crystal  symmetry  case  method  remark  result  experiment
PtCoO2 delafossite  -  -  DFT (LDA)  -  volume per atom 9.8 A^3/atom  -
tungsten phosphide  P6_3/mmc, no. 194  starting prototype: NiAs  DFT-PBEsol  -  heat of formation -0.43 eV atom⁻¹  -
In2GaAlP4  Pm, no. 6  uniaxially strained by -3% along [010], zero transverse strain  DD-PBE0  -  calculated minimum direct energy gap 1.671 eV  -
Hf2TiN3  Immm, no. 71  -  DFT-HSE06  -  heat of formation -1.76 eV atom⁻¹  -
LiYAuGa  F-43m, no. 216  -  DFT-HSE06  -  near-Fermi-level density of states (DOS, window half-width ≈ 0.2 eV) 0.436 states/eV per atom; Hill-averaged shear modulus GH 8.84 GPa; E_Hill 25.37 GPa; elastic constant C11 71.37 GPa; elastic constant C12 61.66 GPa; elastic constant C44 13.19 GPa  -
MoP  P-6m2  -  DFT-PBEsol  -  calculated electronic band gap 0.00 eV  band gap = 0 eV (a metal, no gap)
Ba3Te  C2/m, no. 12  -  DFT-r2SCAN  -  volume per atom 59.3 A^3/atom  -
IrGe2  Fm-3m, no. 225  -  DFT-HSE06  -  volume per atom 17.1 A^3/atom  -
ordered CdS0.2Se0.8  R3m, no. 160  -  DFT-PBEsol  -  softest optical mode frequency at q = 0 (negative if unstable) 24.33 1/cm  -
ordered Mg0.5Zn0.5Sr  Fm-3m, no. 225  -  HISS  -  elastic constant C44 17.94 GPa; VRH Poisson's ratio 0.225; longitudinal sound velocity vl (polycrystalline) 3.498 km s⁻¹; speed of sound (shear waves, polycrystal) 2.084 km s⁻¹; Debye characteristic temperature from elastic data 211.7 K  -
Fe2PdAl3  P-3m1, no. 164  -  HISS  -  calculated electronic band gap 0.00 eV  -
ReRh3  P6_3/mmc, no. 194  -  DFT-r2SCAN  -  e-ph resistivity at 300 K (I ∥ ab) 30.16 micro-ohm cm; c-axis electron-phonon resistivity at 300 K 45.98 micro-ohm cm; λe-ph 0.513; mean free path of electrons at 300 K 3.670 nm  -
BeHgZn3S5  R3m, no. 160  -  DFT-HSE06  -  calculated electronic band gap 2.03 eV  -
Sc2AlN3  I4/mmm, no. 139  +1.5% uniaxial strain parallel to [001]  GAM  without LO-TO splitting  highest-frequency Γ mode without LO–TO splitting 665 1/cm  -
AlBF4  I-42m, no. 121  -  DFT-r2SCAN  doubtful: two programs disagree under PBEsol  volume per atom 15.9 A^3/atom  -
In6AsSb5  P3m1, no. 156  -  DFT-r2SCAN  -  volume per atom 34.1 A^3/atom  -
VAs4  C2/c, no. 15  -  DFT-r2SCAN  -  near-Fermi-level density of states (DOS, window half-width ≈ 0.2 eV) 0.492 states/eV per atom; Hill-averaged shear modulus GH 56.48 GPa; E_Hill 140.7 GPa; VRH Poisson's ratio 0.246; longitudinal sound velocity vl (polycrystalline) 5.270 km s⁻¹; speed of sound (shear waves, polycrystal) 3.060 km s⁻¹  -
Al4PAs2Sb  R3m  -  DFT (LDA)  -  calculated minimum direct energy gap 0.655 eV  -
Cs4BiSb3N4  Cm  -  DFT-r2SCAN  -  heat of formation -0.32 eV atom⁻¹  -
YTiB4  Pmmm, no. 47  -  LAK  -  calculated electronic band gap 0.00 eV  -
antifluorite dipotassium oxide  Fm-3m, no. 225  -  DFT-PBEsol  doubtful: two programs disagree under PBEsol  lattice thermal conductivity (κxx + κyy + κzz)/3 at 300 K 3.479 W m-1 K-1; directionally averaged lattice thermal conductivity at 300 K without isotope scattering 3.490 W m-1 K-1  -
L12 Ni3Ge  Pm-3m  -  r2SCAN+rVV10  -  volume per atom 10.9 A^3/atom  -
AgAu4Sn  F-43m  -  DFT-r2SCAN  -  heat of formation 0.07 eV atom⁻¹  -
aluminium sulfide  Cc, no. 9  -  DFT-PBEsol  -  heat of formation -1.06 eV atom⁻¹  Al2S3 (P61): formation enthalpy = -1.5 eV/atom (298 K, combustion microbomb calorimetry)